DFT results

tetragonal Fe2ZnAl [I4/mmm], AFM, alternating (110) planes; DFT-PBEsol; net moment 0.20 μB/atom
half-Heusler DyAuPb; PBEsol+U; net moment 1.63 μB/atom
orthorhombic Ba2VO3H [Immm], under 6 GPa; DFT-r2SCAN; net moment 0.00 μB/atom
hexagonal VNi7 [P-6m2], in the unit cell of HfNi7; DFT-r2SCAN (remark: doubtful); net moment 0.22 μB/atom
rhombohedral NbW2Mo3Co7 [R3m], (0001)-plane biaxial strain: -3.6%; DFT-PBEsol; net moment 0.00 μB/atom
orthorhombic Mn3Fe3PdNi [Cmcm]; DFT-PBEsol; net moment 2.01 μB/atom
orthorhombic Ga2CrTeO8 [Cmmm], (001)-plane biaxial strain: +2.4%; DFT-HSE06; net moment 0.17 μB/atom
tetragonal PrSCl [P4/nmm]; TASK; net moment 0.67 μB/atom
cubic MgTaCo2 [Fm-3m], in the unit cell of MgTaIr2; MN12-SX; net moment 0.41 μB/atom
trigonal Cd2EuSb2 [P-3m1]; DFT-PBEsol; net moment 1.39 μB/atom; vs experiment: saturation moment per atom 1.4 μB (trigonal, single crystal, in a saturating field, 2 K, isothermal magnetisation)
tetragonal CsK2MnS4 [I-42m]; DFT-HSE06; net moment 0.25 μB/atom
tetragonal UCuSb2 [P4/nmm]; PBEsol+SOC; net moment 0.46 μB/atom